First-principles data

Crystal; Space group; Case; Functional; Remark; Result; experiment
Ta2MoN3 (11-20); P-6m2; 7.3 Å film; r2SCAN; -; surface energy σ 2.7 J m-2; -
cubic CaF2; -; Nb-for-Ca substitution, 7.69% Nb; PBEsol; doubtful: a missing or small moment may come from starting with too little spin, or none; "net magnetic moment of the simulation cell (spin only) 1 Bohr magnetons; largest single-site spin moment (m_max) 0.651 Bohr magnetons"; -
Ti2Ir3Sn2 (11-20); R3m; 8.8 Å film; optB88-vdW; doubtful: it includes the strain energy of another functional's geometry; surface energy σ 1.4 J m-2; -
Li3MnO4; Pmn2_1; -; optB88-vdW; doubtful: it includes the strain energy of another functional's geometry; formation energy per atom -2.2 eV per atom; -
BaZnO2; Pna21; (100) surface, 12.6 Å film; HSE06; -; calculated electronic band gap 3.0 eV; -
LaAu2In2 (100); I4/mmm; 6.5 Å film; SOGGA; -; E_vac − EF 3.8 eV; -
SnPS3; R-3; two-dimensional crystal, 3 layers; r2SCAN+rVV10; -; E_vac − E_VBM 5.9 eV; -
thortveitite-type In2Si2O7; -; Bi-for-In substitution, 1 in 6; LDA+U; -; "calculated largest spacing between adjacent energy levels near the Fermi level 2.913 eV; calculated energy gap between occupied and unoccupied states 2.913 eV"; -
Hf4Se (100); I-42d; 4.1 Å film; HSE06; -; E_vac − EF 3.1 eV; -
MnFe5CoGe; Pm; -; HISS; -; net spin moment 2.5 μB per atom; -
CuAu-ordered CuInS2; P-4m2; -; PET-OMAD-S (machine-learned potential); -; formation energy per atom -0.5 eV per atom; CuInS2 (I-42d): formation enthalpy = -222 kJ/mol (give or take 0.034, from 902 to 1,110 K, by Knudsen-cell mass spectrometry)
MnPd2Ga; I4/mmm; neutral Pd vacancy defect, 32-atom cell; PBEsol; -; "DOS within ~0.4 eV of EF 0.438 states/eV per atom; spin polarisation in the vicinity of the Fermi level -23.18 %; net magnetic moment of the simulation cell (spin only) 32.02 Bohr magnetons; largest single-site spin moment (m_max) 3.769 Bohr magnetons"; -
ordered BiSbS1.5Se1.5; -; two-dimensional crystal; HSE06; doubtful; E_vac − E_VBM 5.9 eV; -
Y2ZnGa3; P3m1; neutral Y vacancy (site 1 of 2), 24-atom cell, from the pure elements; PBEsol; doubtful: it relaxed to a cell whose proportions differ from the given one's by over 8%; formation energy 2.6 eV; -
HfRuNiSi2; I-4m2; neutral antisite Ru on the Hf sublattice, 25-atom cell; HSE06; -; DOS within ~0.4 eV of EF 0.356 states/eV per atom; -
Pd7Au6Sn3; P4/mmm; -; HISS; -; DOS within ~0.4 eV of EF 0.281 states/eV per atom; -